In2GaAlSb4 (Pmm2) by PET-MAD-S 1.6+D3(BJ) (machine-learned potential) -> B$_0$ 47 GPa
La$_2$MnAlO$_6$ (P4/mmm, No. 123) by PBE -> highest spin magnetic moment among all atomic sites 3.174 Bohr magnetons
TiNiAl (P3m1, No. 156) by PBE -> electronic DOS in a window of about ±0.2 eV centered on the Fermi energy 1.065 states/eV per atom, average v$_F$ 2.343 10⁵ m/s
CoCuAl$_2$ (P4/mmm, No. 123), +3% strain along [001], no Poisson relaxation by PBE -> average nearest-neighbor distance 2.526 Å, minimum first-shell coordination distance d$_{min}$ of Al 2.490 Å, d$_{max}$ from Al to its first coordination shell 3.332 Å
Tl$_2$SbBi (P4/mmm, No. 123), +2% axial strain in the [001] direction by LDA -> volume 28.8 A^3/atom
Y$_2$CdSe$_4$ (P3m1, No. 156) by PBE -> volume 34.1 A^3/atom
β-Ag$_2$Te, +4.5% shear deformation between [010] and [100] by PBEsol (remark: doubtful) -> electronic DOS in a window of about ±0.4 eV centered on the Fermi energy 0.090 states/eV per atom
Pb$_2$RuNbO$_6$ (P4/mbm, No. 127) by r²SCAN -> net magnetization 0.10 μ_B/atom
ordered SrHf$_{0.5}$Zr$_{0.5}$O$_3$ (Pmm2, No. 25), at 6 GPa by r²SCAN (remark: doubtful) -> direction-averaged hole mass m$_h$ (harmonic mean) 1.235 m_e
ordered Sc$_{0.25}$In$_{0.75}$N (Pm-3m, No. 221) by PBEsol -> ΔH$_f$ -0.35 eV atom⁻¹
InSb3Se3Te3 (R3m) by PET-OMat-S+D3(BJ) (machine-learned potential) (remark: without LO-TO splitting) -> ω$_{max}$(Γ) 191 cm-1
Rb$_2$SeCl$_3$I$_3$ (R3m, No. 160), at 2 GPa by HSE06 -> calculated electronic band gap 1.82 eV
HfSSe (C2/m, No. 12) by optB86b-vdW (remark: doubtful) -> average electron effective mass 0.43 m_e
ScGaO$_3$ (R32, No. 155) by LDA (remark: doubtful: it includes the strain energy of another functional's geometry) -> ΔH$_f$ -3.03 eV atom⁻¹
Al4Se3S (P3m1) by rSCAN -> direction-averaged hole mass m$_h$ (harmonic mean) 0.481 m_e
V$_2$SiC (P4/mmm, No. 123) by LDA -> electronic DOS in a window of about ±0.2 eV centered on the Fermi energy 0.761 states/eV per atom, average v$_F$ 3.521 10⁵ m/s
HfSnO$_4$ (Cmmm, No. 65), +2.4% axial strain in the [001] direction by PBEsol -> lowest q = 0 optical phonon frequency ν$_{opt}$ (minus sign if imaginary) 115.0 cm-1
ordered Si$_{0.5}$Sn$_{0.5}$ (Cm, No. 8), (001) biaxial strain, ε = +2% by PBEsol -> a-axis length 14.28 Å, length of lattice vector b 4.299 Å, lattice parameter c 7.262 Å, density 4.458 g/cc, average nearest-neighbor distance 2.529 Å, minimum first-shell coordination distance d$_{min}$ of Sn 2.597 Å
fcc Cu by r²SCAN -> volume 11.4 A^3/atom; vs expt.: volume 11.81 Å³/atom (diffraction)
Ca2InTaO6 (I4/m) by PBEsol -> volume 12.7 A^3/atom
Fe3RuPtNi (P3m1) by MACE-MPA-0 (machine-learned potential) (remark: not the ground state) -> volume 13.0 A^3/atom
TaNb2VO10 (Pm) by RPBE -> calculated minimum direct band gap 1.710 eV
LaYAl$_2$O$_6$ (Imm2, No. 44) by PBEsol -> average electron effective mass 0.80 m_e
YLu2ScO6 (R3), +0.5% biaxial strain in the (11-20) plane by PET-OMat-S (machine-learned potential) -> energy relative to the unstrained structure 0.507 meV/atom, average in-plane stress (tensile positive) 1.153 GPa